GaAsSe₂Te, two-dimensional (2D) nanosheet, lattice fixed to that of ScAsSe₂Te
functional: DFT (PBEsol)
remark: doubtful
electron affinity: 5.35 eV

rock-salt YN (Fm-3m), +0.8% biaxial strain in the (001) plane
functional: GW (G₀W₀@PBEsol)
calculated band gap: 0.68 eV
expt.: unstrained YN (Fm-3m): band gap 1.5 eV

SiO₂ (C2, #5), uniaxial strain ε = -2% along [010]
functional: PBE0
calculated smallest direct gap: 8.320 eV
expt.: unstrained SiO2 (P42/mnm): optical gap 8.75 eV (single crystal, 290 K, optical absorption threshold)

ZrSnSe₄ (I4̄, #82)
functional: DFT-LDA
formation energy: -0.56 eV/atom

SnSSe (C2/m, #12), uniaxial strain ε = +0.5% along [010]
functional: r2SCAN+rVV10
remark: doubtful
electron effective mass: 0.34 m_e

TiO₂ (P6₄22, #181), (0001) in-plane biaxial strain of -1%
functional: DFT-LDA
remark: doubtful
hole mass (harmonic mean over directions): 1.581 m_e
expt.: unstrained TiO2 (anatase, I41/amd): hole mass 0.8 m_e (298 K)

fluorite-type NiSi₂
functional: DFT-LDA
density: 4.968 g/cm³
mean distance to the nearest neighbour: 2.319 Å
lattice constant a: 5.355 Å
mean distance from the Ni site to its 8 nearest neighbours: 2.319 Å
expt.: density 4.89 g/cm³ (cubic), a = 5.416 Å (cubic)

λ-Fe₂W
functional: DFT (PBEsol)
remark: doubtful: it includes the strain energy of another functional's geometry
formation energy: -0.07 eV/atom

Ca2CuNiO6 (P4/mmm)
functional: DFT (PBEsol)
density of states within about 0.2 eV of the Fermi level: 0.875 states/eV per atom
spin polarisation near the Fermi level: -54.27 %
largest spin moment on one atom: 0.272 μB

InGaS3 (R3c)
functional: DFT (PBEsol)
volume: 19.9 Å³/atom

1T-SnSe₂, uniaxial strain ε = +2% along [11̄00]
functional: GW (G₀W₀@PBE)
calculated band gap: 0.63 eV
expt.: unstrained SnSe2 (1T layered hexagonal (trigonal), P-3m1): band gap 1.21 eV (77.6 K, scanning tunneling spectroscopy)

ordered Cd₀.₂₅Zn₀.₇₅O (Amm2, #38), lattice fixed to that of MgZn₃O₄
functional: r2SCAN meta-GGA
calculated smallest direct gap: 0.746 eV
expt.: Cd0.25Zn0.75O (alloy, P63mc): band gap 2.46 eV (film, near-band-edge luminescence)

Ba₃VRu₂O₉ (P6₃/mmc, #194)
functional: PBE+U
calculated gap between filled and empty bands at the mesh's k-points, which can be wider than the band gap (0 if under 0.1 eV): 0.00 eV

BaIn₂Al₂ (Imm2, #44)
functional: PET-OMat-S (machine-learned potential)
volume: 27.3 Å³/atom

AsTaBr₈ (P2/m, #10)
functional: r2SCAN+D3(BJ)-ATM
remark: without LO-TO splitting
highest zone-center phonon: 252 cm-1

HgZn₅Se₆ (Pm, #6), (001) in-plane biaxial strain of +2%
functional: r2SCAN meta-GGA
electron effective mass: 0.10 m_e

ordered Hf₀.₂Ti₀.₈S₀.₆Se₁.₄ (P3m1, #156), (0001) in-plane biaxial strain of -1.2%
functional: DFT (PBEsol)
calculated band gap: 0.00 eV

AlBNAs (P3m1, #156)
functional: DFT (PBEsol)
formation energy: -0.61 eV/atom

Ru3Pt (Immm)
functional: DFT (PBE)
remark: doubtful: it includes the strain energy of another functional's geometry
formation energy: 0.39 eV/atom

In2CO (P4/mmm)
functional: DFT (PBE)
density: 7.772 g/cm³
mean distance to the nearest neighbour: 2.324 Å

Ba4HfZrTi2O12 (Amm2), +2% biaxial strain in the (100) plane
functional: DFT (PBE)
volume: 14.6 Å³/atom

BaPbTi₂O₆ (Amm2, #38)
functional: DFT (PBE)
remark: doubtful: it includes the strain energy of another functional's geometry
formation energy: -2.66 eV/atom

rock-salt ZrN (Fm3̄m, #225)
functional: DFT (PBE)
volume: 12.1 Å³/atom
expt.: volume 11.99 Å³/atom (diffraction)

RuVO₃ (R3c, #161)
functional: SevenNet-0 (machine-learned potential)
remark: not the ground state; doubtful: it relaxed to a cell whose proportions differ from the given one's by over 8%
shear modulus (Hill average): 40.14 GPa
Young's modulus (Hill average): 112.8 GPa
elastic constant C11: 239.0 GPa
elastic constant C12: 168.8 GPa
elastic constant C13: 181.8 GPa
elastic constant C33: 250.4 GPa

NaHSeO₄ (P2₁/c, #14)
functional: SCAN
electron effective mass: 0.63 m_e

MnFe₂Co₃ (Cmmm, #65)
functional: r2SCAN meta-GGA
calculated band gap: 0.00 eV

Sb₂Te₃ (R3̄m, #166), under 1.5 GPa
functional: PBE+D3(BJ)
remark: without LO-TO splitting
highest zone-center phonon: 171 cm-1
expt.: Sb2Te3 (R-3m) at ambient pressure: highest zone-centre phonon 166.4 cm⁻¹ (Raman)

NbMo₃As₄ (Pm, #6), (001) in-plane biaxial strain of -0.5%
functional: PET-MAD-S 1.6 (machine-learned potential)
energy relative to the unstrained cell: 0.468 meV/atom
mean in-plane stress, positive in tension: -0.886 GPa

ordered Ta₀.₅Nb₀.₅C (Pmmn, #59)
functional: DFT (PBE)
remark: doubtful
density of states within about 0.2 eV of the Fermi level: 0.332 states/eV per atom

NiPt (R3̄m, #166), lattice fixed to that of NiCu
functional: DFT (PBEsol)
mean distance to the nearest neighbour: 2.476 Å
mean distance from the Pt site to its 12 nearest neighbours: 2.483 Å

Al3As2Sb (I-4m2), -1% biaxial strain in the (001) plane
functional: r2SCAN meta-GGA
lowest optical phonon at the zone centre (negative if imaginary): 76.59 cm⁻¹
mean electronic relative permittivity: 8.964
long-wavelength refractive index (mean over directions): 2.994

MnCoF4 (Cmm2), -1.6% uniaxial strain along [010]
functional: MACE-MPA-0 (machine-learned potential)
volume: 13.2 Å³/atom